| formula | symmetry | system | functional | remark | result | experiment |
|---|---|---|---|---|---|---|
| Co2AuSe4 | I41/amd | Te substituting for Se, 1 in 16 | optB86b-vdW | - | DOS within ~0.4 eV of EF 0.450 states/eV per atom | - |
| W7Mo | R-3m | neutral W vacancy (site 1 of 3), 32-atom cell | r²SCAN+SOC | - | DOS within ~0.4 eV of EF 0.426 states/eV per atom | - |
| Y8Pt3PSe4 | R-3m | - | HSE | - | DOS within ~0.4 eV of EF 0.537 states/eV per atom | - |
| Ba2Cd | I4/mmm | In dopant on a Cd site, sublattice concentration 1/9 | HSE | - | DOS within ~0.4 eV of EF 0.845 states/eV per atom | - |
| rhombohedral LaCuO3 | - | Pb dopant on a Cu site, sublattice concentration 1/8 | r²SCAN+SOC | - | DOS within ~0.4 eV of EF 0.262 states/eV per atom | - |
| Pd7Au | Fm-3m | Pt dopant on a Pd site (next to 2 Au and 10 Pd), sublattice concentration 1/28 | HSE | - | DOS within ~0.4 eV of EF 1.131 states/eV per atom | - |
| YRuO4 | P21/c | - | SCAN+rVV10 | - | DOS within ~0.4 eV of EF 0.548 states/eV per atom | - |
| CaMg4Rh | Pmma | neutral Mg vacancy (5-fold site), periodic cell with 24 atoms | optB86b-vdW | - | DOS within ~0.4 eV of EF 0.535 states/eV per atom | - |
| CrMnRh6 | P4/mmm | W dopant on a Cr site, sublattice concentration 1/4 | GGA-PBEsol | - | DOS within ~0.4 eV of EF 0.958 states/eV per atom; spin polarization near the Fermi level 31.27 %; net spin magnetic moment per cell 13.46 Bohr magnetons; largest local magnetic moment (spin contribution) 3.059 Bohr magnetons | - |
| SrAgAlGa5 | P4mm | - | r²SCAN+SOC | - | DOS within ~0.4 eV of EF 0.270 states/eV per atom | - |
| ordered PtS0.4Se0.6Te | P3m1 | neutral Te vacancy (site 1 of 5), periodic cell with 60 atoms | MS-PBEl | - | DOS within ~0.4 eV of EF 0.303 states/eV per atom | - |
| PdSn6Bi2 | P31m | - | DFT-LDA | - | DOS within ~0.4 eV of EF 0.449 states/eV per atom | - |
| Zr2TiMo3N6 | P312 | neutral Zr vacancy (site 1 of 2), periodic cell with 36 atoms | r²SCAN+D3(BJ) | - | DOS within ~0.4 eV of EF 0.357 states/eV per atom | - |
| UIr2Si2 | I4/mmm | - | MS-B86bl | - | DOS within ~0.4 eV of EF 0.975 states/eV per atom; largest local magnetic moment (spin contribution) 1.825 Bohr magnetons | UIr2Si2 (P4/nmm): ordered moment = 0.1 μB (for U, neutron diffraction) |
| Ti4O5 | I4/m | Ag substituting for Ti, 1 in 16 | r²SCAN+SOC | - | DOS within ~0.4 eV of EF 0.344 states/eV per atom | - |
| ScCo2C | P6222 | neutral Co vacancy, periodic cell with 36 atoms | GAM | - | DOS within ~0.4 eV of EF 0.794 states/eV per atom | - |
| ordered Mg0.8Zn0.2In | P-1 | neutral interstitial Mg, periodic cell with 30 atoms | HISS | doubtful: a label or description may not fit the structure that was computed | DOS within ~0.4 eV of EF 0.316 states/eV per atom | - |
| Cr3Si-type Mo3Al | - | Pd dopant on a Mo site, sublattice concentration 1/24 | HSE | - | DOS within ~0.4 eV of EF 0.431 states/eV per atom | - |
| In2GeSTe2 | P3m1 | - | HSE | - | DOS within ~0.4 eV of EF 0.223 states/eV per atom | - |
| Ta3Ge2 | P4/mbm | neutral interstitial C atom, periodic cell with 30 atoms | GGA-PBEsol | - | DOS within ~0.4 eV of EF 0.529 states/eV per atom | - |
| ordered LaP0.5As0.5 | P4/mmm | neutral interstitial P, periodic cell with 32 atoms | r²SCAN | - | DOS within ~0.4 eV of EF 0.168 states/eV per atom | - |
| HfNi7Mn8 | I4/mmm | near configuration | r²SCAN+rVV10 | - | DOS within ~0.4 eV of EF 0.471 states/eV per atom; spin polarization near the Fermi level -25.23 %; net spin magnetic moment per cell 70.33 Bohr magnetons; largest local magnetic moment (spin contribution) 3.860 Bohr magnetons; binding energy Eb of the defect pair (negative for attraction) -0.426 eV | - |
| CuZn8 | I4/mmm | In dopant on a Zn site (next to 2 Cu and 10 Zn), sublattice concentration 1/24 | GGA-PBEsol | - | DOS within ~0.4 eV of EF 0.320 states/eV per atom | - |
| Zr2Rh2Ag | P4/mbm | Nb dopant on a Zr site, sublattice concentration 1/12 | GGA-PBEsol | - | DOS within ~0.4 eV of EF 0.708 states/eV per atom | - |
| B2 TiRu | Pm-3m | Na substituting for Ti, 12.5% Na | MS2 | - | DOS within ~0.4 eV of EF 0.433 states/eV per atom | - |
| Al4N3P | P3m1 | - | GGA-PBEsol | - | DOS within ~0.4 eV of EF 0.091 states/eV per atom | - |
| TiMn2Pt | P4/mmm | Mo dopant on a Ti site, sublattice concentration 1/8 | r²SCAN+rVV10 | - | DOS within ~0.4 eV of EF 0.909 states/eV per atom; spin polarization near the Fermi level 3.82 %; net spin magnetic moment per cell 2.013 Bohr magnetons; largest local magnetic moment (spin contribution) 3.737 Bohr magnetons | - |
| Ni3Au5 | Cmmm | Ag substituting for Au (site 1 of 3), 1 in 20 | r²SCAN | - | DOS within ~0.4 eV of EF 0.892 states/eV per atom; spin polarization near the Fermi level -62.35 %; net spin magnetic moment per cell 6.371 Bohr magnetons; largest local magnetic moment (spin contribution) 0.760 Bohr magnetons | - |
| Ga4Al4N5As3 | Cm | neutral Al vacancy (next to 2 N), 32-atom cell | vdW-DF-cx | - | DOS within ~0.4 eV of EF 0.167 states/eV per atom | - |
| Ni3AgCu4 | Pmm2 | Cd dopant on an Ag site, sublattice concentration 1/4 | GGA-PBEsol | - | DOS within ~0.4 eV of EF 0.957 states/eV per atom; largest local magnetic moment (spin contribution) 0.000 Bohr magnetons | - |
| TiMo2NbC4 | P-1 | neutral C vacancy (next to 3 Mo, 2 Nb and 1 Ti), 32-atom cell | GGA-PBEsol | - | DOS within ~0.4 eV of EF 0.336 states/eV per atom | - |
| ordered Hf0.5Zr0.5Ge | R-3m | neutral Hf vacancy, periodic cell with 52 atoms | r²SCAN | - | DOS within ~0.4 eV of EF 0.299 states/eV per atom | - |